{"compound": "YAg2Ge2", "space_group": "I4/mmm, #139", "method": "r²SCAN", "states at the Fermi level per eV per atom of its element (Y 4d)": 0.38, "states at the Fermi level per eV per atom of its element (Ag 4d)": 0.042, "states at the Fermi level per eV per atom of its element (Ge 4s)": 0.022, "states at the Fermi level per eV per atom of its element (Ge 4p)": 0.19}
{"compound": "SmIr2Si2", "space_group": "P4/nmm", "method": "r²SCAN", "formation energy [eV per atom]": -1.14}
{"compound": "BaSbTeO6", "space_group": "P312, #149", "method": "r²SCAN", "magnetisation [T]": 0.052, "spin polarisation at Fermi level [%]": 56}
{"compound": "YSc2SnB", "space_group": "P4/mmm", "method": "r²SCAN", "formation energy [eV per atom]": -0.64}
{"compound": "ScZrMo2C3", "space_group": "Cm, #8", "method": "r²SCAN", "permittivity at 633 nm (ε1)": 5.1, "permittivity at 633 nm (ε2)": 21}
{"compound": "YFe2P2", "space_group": "I4/mmm, #139", "method": "r²SCAN", "elastic constant (C11) [GPa]": 284, "elastic constant (C12) [GPa]": 36.5, "elastic constant (C13) [GPa]": 48.2, "elastic constant (C33) [GPa]": 163, "elastic constant (C44) [GPa]": 121, "elastic constant (C66) [GPa]": 141}
{"compound": "MnAlSi", "space_group": "P4/nmm, #129", "method": "r²SCAN", "nearest neighbours (Mn–Si) [Å]": 2.45, "nearest neighbours (Al–Si) [Å]": 2.47}
{"compound": "Cd3ZnCl8", "space_group": "R-3m", "method": "r2SCAN+rVV10", "electron effective mass [electron masses]": 0.39}
{"compound": "K3Br2Cl", "space_group": "P-3m1, #164", "method": "r2SCAN+rVV10", "mean Bader charge (K) [e]": 0.84, "mean Bader charge (Br) [e]": -0.83, "mean Bader charge (Cl) [e]": -0.86}
{"compound": "C15H18ClNO4S", "space_group": "P2_1, #4", "method": "r2SCAN+rVV10 shifted to the HSE06 gap", "refractive index at long wavelengths": 1.68, "electronic permittivity": 2.81, "refractive index at 589 nm": 1.70, "birefringence at long wavelengths": 0.141, "birefringence at 589 nm": 0.160, "Abbe number": 34}
{"compound": "Na4BaP2", "space_group": "R-3m, #166", "method": "r2SCAN+rVV10", "field gradient Vzz (Ba) [×10²¹ V/m²]": 1.57, "field gradient's asymmetry (Ba)": 0.00, "quadrupole coupling size (Ba) [MHz]": 8.98, "highest NQR line (Ba) [MHz]": 4.49, "field gradient Vzz (P) [×10²¹ V/m²]": 1.07, "field gradient's asymmetry (P)": 0.00}
{"compound": "NaMgH3", "space_group": "Pnma", "method": "HSE", "computed least direct gap [eV]": 4.53, "computed band gap with spin-orbit coupling [eV]": 4.53}
{"compound": "NiMo6Te8", "space_group": "P1, #1", "method": "r²SCAN", "formation energy [eV per atom]": -0.28}
{"compound": "MnIn2Cr2S6", "space_group": "C2/m", "method": "r²SCAN", "electrons per atom (filled shells, Mn 3d)": 5.3, "band centre from the Fermi level (filled shells, Mn 3d) [eV]": -3.67, "electrons per atom (filled shells, In 5s)": 1.2, "band centre from the Fermi level (filled shells, In 5s) [eV]": -5.28, "electrons per atom (filled shells, In 5p)": 1.4, "electrons per atom (filled shells, Cr 3d)": 4.7}
{"compound": "SrZrRh", "space_group": "P4/nmm, #129", "method": "r²SCAN", "mean Bader charge (Sr) [e]": 1.22, "mean Bader charge (Zr) [e]": 1.24, "mean Bader charge (Rh) [e]": -2.46}
{"compound": "La2MoTe3O12", "space_group": "Pnma, #62", "method": "r²SCAN", "mean Bader basin volume (La) [Å³]": 17.8, "mean Bader basin volume (Mo) [Å³]": 11.2, "mean Bader basin volume (Te) [Å³]": 20.1, "mean Bader basin volume (O) [Å³]": 15.5}
{"compound": "TlYTe2", "space_group": "R-3m, #166", "method": "r2SCAN+rVV10", "electron density of states mass [m_e]": 3.0, "effective density of conduction states at 300 K [per cm³]": 1.3e+20, "distance to the next conduction band [eV]": 0.51, "hole mass [m_e]": 0.22, "hole density of states mass [m_e]": 0.22, "effective density of valence states at 300 K [per cm³]": 2.6e+18}
{"compound": "K3Zn2HF6", "space_group": "I4/mmm, #139", "method": "r²SCAN", "nearest neighbours (Zn–H) [Å]": 1.74, "nearest neighbours (Zn–F) [Å]": 1.99, "nearest neighbours (K–F) [Å]": 2.60}
{"compound": "PbSn2GeBr8", "space_group": "P2/m, #10", "method": "r2SCAN+rVV10", "mean Bader charge (Pb) [e]": 1.22, "mean Bader charge (Sn) [e]": 1.22, "mean Bader charge (Ge) [e]": 1.03, "mean Bader charge (Br) [e]": -0.58}
{"compound": "ScMgPd14", "space_group": "P4/mmm, #123", "method": "r²SCAN", "resistivity times mean free path along worst axis [×10⁻¹⁶ Ω m²]": 12.8}
{"compound": "NaCa2InCl8", "space_group": "P2/m, #10", "method": "r2SCAN+rVV10", "electron effective mass [electron masses]": 1.20}
{"compound": "PtGe4", "space_group": "P4/nbm", "method": "r²SCAN", "volume [Å³ per atom]": 17.9}
{"compound": "AuNbS2", "space_group": "P6_3/mmc, #194", "method": "r²SCAN", "interband onset [eV]": 0.75, "sunlight absorbed by an opaque piece [%]": 59, "daylight through a 10 nm film [%]": 36, "width of hyperbolic range [eV]": 0.00, "mean interband ε2 from 800 to 2500 nm": 5.7}
{"compound": "ordered Hf1.5Zr0.5Rh", "space_group": "P4mm, #99", "method": "r²SCAN", "bulk modulus [GPa]": 152}
{"compound": "copper(I) oxide (Cu2O)", "space_group": "Cmcm, #63", "method": "r2SCAN shifted to the HSE06 gap", "refractive index at 589 nm (along a)": 2.78, "refractive index at 589 nm (along b)": 2.77, "refractive index at 589 nm (along c)": 2.77, "experimental value": "Cu2O (Pn-3m): refractive index 2.85 (at 671 nm); Cu2O (cuprite, Pn-3m): refractive index 2.8"}
{"compound": "HfNi11P", "space_group": "C2/m, #12", "method": "r²SCAN", "formation energy [eV per atom]": -0.23}
{"compound": "potassium ytterbium diselenide (KYbSe2)", "space_group": "R-3m, #166", "method": "r2SCAN+rVV10", "field gradient Vzz (K) [×10²¹ V/m²]": -1.56, "field gradient's asymmetry (K)": 0.01, "quadrupole coupling size (K) [MHz]": 2.28, "highest NQR line (K) [MHz]": 1.14, "field gradient Vzz (Se) [×10²¹ V/m²]": 2.00, "field gradient's asymmetry (Se)": 0.11}
{"compound": "Cs3Te22", "space_group": "I4/m, #87", "method": "r2SCAN+rVV10", "states at the Fermi level [per eV per atom]": 0.25}
{"compound": "PrRhSi2", "space_group": "Cmcm, #63", "method": "r²SCAN", "resistivity times mean free path along worst axis [×10⁻¹⁶ Ω m²]": 33.7}
{"compound": "FeNiPd4", "space_group": "C2/m", "method": "r²SCAN", "magnetic moment [μB per atom]": 0.91}
{"compound": "SrCa2Ge4", "space_group": "Immm", "method": "r²SCAN", "quadrupole coupling size (Ca) [MHz]": 0.453, "highest NQR line (Ca) [MHz]": 0.092}
{"compound": "VMn2CoIr2Ga2", "space_group": "P-4m2", "method": "r²SCAN", "states at Fermi level with spin-orbit coupling [per eV per atom]": 0.45}